{"compound": "Sb5Ga3N4As4", "space_group": "R3m", "method": "DFT (LDA)", "calculated Eg [eV]": 0.0}
{"compound": "Zn7HgSe7Te", "space_group": "P3m1", "method": "PET-OMat-S (machine-learned potential)", "E_form [eV atom⁻¹]": -0.6}
{"compound": "ZrMn3Pd12", "space_group": "P4/mmm", "method": "SevenNet-0 (machine-learned potential)", "E_form [eV atom⁻¹]": -0.4}
{"compound": "SnTe", "space_group": "P63/mmc", "method": "DFT-r2SCAN", "volumetric mass density [g/cm^3]": 6.221, "mean nearest-neighbour distance [Å]": 3.210, "a-axis lattice constant [Å]": 4.393, "cell length c [Å]": 7.867, "shortest Sn nearest-neighbor distance [Å]": 3.210, "lab value": "SnTe (Fm-3m): density = 6.445 g/cm³ (single crystal, 300 K)"}
{"compound": "rhombohedral barium bismuthate", "system": "under uniaxial strain of -3% in the [0001] direction", "method": "CHGNet 0.3.0 (machine-learned potential)", "mean atomic volume [Å^3/atom]": 17, "lab value": "unstrained BaBiO3 (R-3): volume = 16.58 Å³/atom (diffraction)"}
{"compound": "Nb2Co3Al", "space_group": "Cmmm", "method": "DFT-PBEsol", "calculated Eg [eV]": 0.0}
{"compound": "MoWGe4", "space_group": "Cmmm", "method": "DFT-r2SCAN", "electronic density of states near the Fermi level (within about 0.2 eV) [states/eV per atom]": 0.179}
{"compound": "Cs2NpCl6", "space_group": "Fm-3m", "method": "DFT-PBEsol", "isotropic aggregate VS [km/s]": 1.080, "Debye temperature from elastic constants [K]": 112.8}
{"compound": "Au3Ag4In2", "space_group": "C2/m", "method": "DFT-r2SCAN", "incompressibility [GPa]": 107}
{"compound": "In3Al5PAs7", "space_group": "R3m", "method": "DFT-PBEsol", "E_form [eV atom⁻¹]": -0.3}
{"compound": "SbSc3Se6", "space_group": "P21/m", "method": "r2SCAN+D3(BJ)", "E_form [eV atom⁻¹]": -1.5}
{"compound": "AgLaO2", "space_group": "R-3m", "method": "DFT-PBEsol", "incompressibility [GPa]": 102}
{"compound": "Cu6ZnO8", "space_group": "Fm-3m", "method": "DFT-r2SCAN", "mean atomic volume [Å^3/atom]": 12}
{"compound": "Mg3SSe2", "space_group": "P3m1", "method": "PET-OMAD-S+D3(BJ) (machine-learned potential)", "C44 [GPa]": 9.76, "isotropic Poisson ratio (VRH)": 0.390, "aggregate compressional wave velocity VP [km/s]": 4.756, "isotropic aggregate VS [km/s]": 2.020, "Debye temperature from elastic constants [K]": 235.3}
{"compound": "Co2PtPd", "space_group": "P4/mmm", "system": "non-spin-polarized", "method": "LDA (VWN)", "electronic density of states near the Fermi level (within about 0.4 eV) [states/eV per atom]": 2.186}
{"compound": "LaAg2SbO2Se2", "space_group": "P4mm", "method": "DFT-PBEsol", "frequency of the lowest Γ-point optical mode (negative values denote imaginary frequencies) [1/cm]": -96.23}